Calculated properties

At the HSE06 level, zinc-blende beryllium polonide in F-43m, #216 shows a calculated least direct gap of 2.46 eV.
At the HSE06 level, Cu2S in P43212 shows a calculated least direct gap of 1.57 eV, a density of 5.83 g/cm³ and an energy above competing phases of 20 meV/atom. Experiment gives Cu2S (P43212) a density of 5.93 g/cm³ (tetragonal, quenched high-pressure form, specific gravity). Experiment gives Cu2S (γ) a smallest direct gap of 1.83 eV (film, 300 K, transmission and reflection).
According to HSE06, ScNbO₄ (scandium niobate) in P2₁/c, #14 has a calculated least direct gap of 3.57 eV, a density of 4.73 g/cm³ and an energy above competing phases of 37 meV/atom. In the lab, ScNbO4 (monoclinic wolframite-type, P2/c) shows a band gap of 4.8 eV (powder, UV-vis diffuse reflectance).
According to HSE06, LiAgMgGeTe₄ in I-4, #82 has a calculated least direct gap of 1.73 eV.
At the r²SCANh level, GaWN₃ in Cc, #9 shows a calculated least direct gap of 3.01 eV, a calculated band gap with spin-orbit coupling of 2.84 eV, a density of 5.96 g/cm³ and an energy above competing phases of 233 meV/atom.
At the HSE06 level, La₃YSn₄O₁₄ in R-3m, #166 shows a calculated least direct gap of 4.42 eV and a calculated band gap with spin-orbit coupling of 4.41 eV.
At the HSE06 level, LiAgF₄ in C2/c, #15 shows a calculated least direct gap of 3.52 eV.
At the HSE06+D3 level, SnS (tin monosulfide) in Ama2, #40 shows a calculated least direct gap of 1.01 eV, a density of 5.52 g/cm³ and an energy above competing phases of 17 meV/atom. In experiments on SnS (orthorhombic alpha, Pnma), the smallest direct gap is 1.5 eV. In experiments on SnS (orthorhombic, Pnma), the density is 5.08 g/cm³.
According to HSE06+D3, GaS (gallium(II) sulfide) in C2/m, #12 has a calculated least direct gap of 3.00 eV and a density of 3.98 g/cm³. In experiments on GaS (P63/mmc), the smallest direct gap is 2.83 eV (single crystal, 298 K, E0 reflection peak at zone centre, possibly excitonic, same for both polarizations) and the density is 3.86 g/cm³ (298 K).
At the HSE06 level, CsKI2 in P4/mmm shows a calculated least direct gap of 4.91 eV.
At the HSE06 level, Mg₂CdZn₂Se₅ in Imm2, #44 shows a calculated least direct gap of 2.46 eV and a calculated band gap with spin-orbit coupling of 2.39 eV.
According to r²SCANh, Mg5WC4 in Pmmn has a calculated least direct gap of 2.17 eV, a calculated band gap with spin-orbit coupling of 2.16 eV, a density of 4.29 g/cm³ and an energy above competing phases of 107 meV/atom.
At the HSE06 level, LaSmTa₂O₈ in C2, #5 (remark: 4f levels left out) shows a calculated least direct gap of 5.87 eV and a calculated band gap with spin-orbit coupling of 5.66 eV.
According to HSE06+D3, (SF3)(BF4) in I-42m has a calculated least direct gap of 7.94 eV, a density of 1.54 g/cm³ and an energy above competing phases of 13 meV/atom.
According to HSE06, AgCrP₂S₆ (silver chromium thiophosphate) in P-31c, #163 has a calculated least direct gap of 1.99 eV. Experimentally, AgCrP2S6 (P2/c) has an optical gap of 1.32 eV (300 K, absorption onset from transmission and reflection).
At the HSE06 level, YWN₃ in C2/c, #15 shows a calculated least direct gap of 3.51 eV, a calculated band gap with spin-orbit coupling of 3.33 eV, a density of 6.86 g/cm³ and an energy above competing phases of 24 meV/atom.
According to HSE06, spinel HgAl₂S₄ has a calculated least direct gap of 2.38 eV, a calculated band gap with spin-orbit coupling of 2.35 eV, a density of 4.65 g/cm³ and an energy above competing phases of 10 meV/atom. In the lab, it shows a density of 4.68 g/cm³ (spinel, metastable high-pressure phase, X-ray density).
According to HSE06, Na₂CuAs in Cmcm, #63 has a calculated least direct gap of 1.39 eV.
At the HSE06 level, zinc-blende InSb in F-43m shows a calculated least direct gap of 0.29 eV, a density of 5.60 g/cm³ and an energy above competing phases of -224 meV/atom. Measurements on InSb (F-43m) find a band gap of 0.17 eV (zincblende, 300 K) and a density of 5.775 g/cm³ (cubic, 300 K).
At the HSE06 level, AlPS₄ (aluminum thiophosphate) in P-42c, #112 shows a calculated least direct gap of 4.12 eV.
According to HSE06, Ba₂LaAs₂Br in P-3m1, #164 has a calculated least direct gap of 1.37 eV, a density of 5.04 g/cm³ and an energy above competing phases of 28 meV/atom.
At the HSE06 level, AlGeO₃ in P-31m, #162 shows a calculated least direct gap of 5.04 eV.
At the r²SCAN+U level, NaFePtO₄ in P2/m, #10 shows a calculated least direct gap of 1.82 eV.
At the HSE06 level, ZnCoS₂ in P-4m2, #115 shows a calculated least direct gap of 3.40 eV.
At the r²SCAN+rVV10 level, RbErBeCl₆ in P1, #1 (spin polarisation off) (remark: 4f levels left out) shows a calculated least direct gap of 5.48 eV.
At the HSE06 level, KHg₂NbMo₂Te₂Se₄ in Amm2, #38 shows a calculated least direct gap of 1.13 eV.
At the HSE06 level, Be₄AlSbTe₄ in R3m, #160 shows a calculated least direct gap of 2.43 eV.
According to HSE06, Mo₅Si₂N₄Te₆S₂ in P3, #143 has a calculated least direct gap of 1.68 eV, a calculated band gap with spin-orbit coupling of 1.33 eV, a density of 5.98 g/cm³ and an energy above competing phases of 43 meV/atom.
According to HSE06, Os₂GeSi₂ in Pbcn, #60 has a calculated least direct gap of 1.64 eV.
According to B3LYP, Ba₂ZrTiO₆ in Fm-3m, #225 has a calculated least direct gap of 4.14 eV, a density of 6.05 g/cm³ and an energy above competing phases of 13 meV/atom.
According to HSE06, orthorhombic palladium disulfide has a calculated least direct gap of 1.66 eV.
According to r²SCAN0, K₂Hf₃O₆(O₂) in P2₁/m, #11 has a calculated least direct gap of 6.51 eV, a density of 6.47 g/cm³ and an energy above competing phases of 80 meV/atom.